Simulation summary

formula & space group & method & cell volume per atom [Å^3/atom] & lab value \\
\hline
hexagonal molybdenum monophosphide & - & PBE & 14.5 & volume 14.35 Å³/atom (diffraction) \\
PtTiS2Se2 & C2/m, no. 12 & rVV10 & 21.4 & - \\